First-principles data

1. tetragonal MnNa2Ge2Se6 in I4/mcm: DFT-PBE Mn spin moment 4.14 μ_B
2. olivine MnLiPO4: RPBE Mn spin moment 4.20 μ_B [experiment: ordered moment 4.29 μB (for Mn)]
3. cubic Cu2MnIn intermetallic in Fm-3m: HSE06+D3 Mn spin moment 4.24 μ_B
4. wolframite-type MoMnO4: r²SCAN0 Mn spin moment 4.19 μ_B
5. scacchite (MnCl2): r²SCAN0 Mn spin moment 4.55 μ_B
6. orthorhombic barium manganese fluoride BaMnF4 in Cmc21: AM05 Mn spin moment 4.08 μ_B [experiment: ordered moment 4.8 μB (for Mn, neutron diffraction)]
7. Mn3Al2Si3O12 in Ia-3d: HSE06+D3 (remark: D3 may have made this false) Mn spin moment 4.34 μ_B
8. orthorhombic MnGeO3 in Pbca: rVV10 Mn spin moment 4.00 μ_B [experiment: ordered moment 4.27 μB (orthopyroxene (enstatite type), for Mn, 1.1 K, second Mn sublattice, neutron diffraction)]
9. orthorhombic calcium manganese oxide CaMn2O4 in Pbcm: optB86b-vdW Mn spin moment 3.02 μ_B [experiment: ordered moment 3.6 μB (orthorhombic, for Mn, 4.2 K)]
10. MnGeAs2 in I-42d: HSE06+D3 Mn spin moment 4.25 μ_B
11. sursassite (Mn2Al3Si3O14H3): LAK Mn spin moment 4.29 μ_B
12. cubic ruthenium manganese germanide Ru2MnGe in Fm-3m: AM05 Mn spin moment 2.93 μ_B [experiment: ordered moment 3.8 μB (for Mn, neutron diffraction)]
13. C14 Mn2Sc: SCAN Mn spin moment 3.21 μ_B
14. cubic perovskite MnKF3: MS2 Mn spin moment 4.16 μ_B [experiment: ordered moment 5.1 μB (perovskite, for Mn, neutron diffraction)]
15. beta-MnB: RPBE Mn spin moment 1.90 μ_B
16. monoclinic bismuth manganese oxide BiMnO3 in C2/c: HSE06+D3 Mn spin moment 3.33 μ_B [experiment: BiMnO3 (monoclinic perovskite, C2): ordered moment 3.2 μB (for Mn, 20 K, neutron powder diffraction)]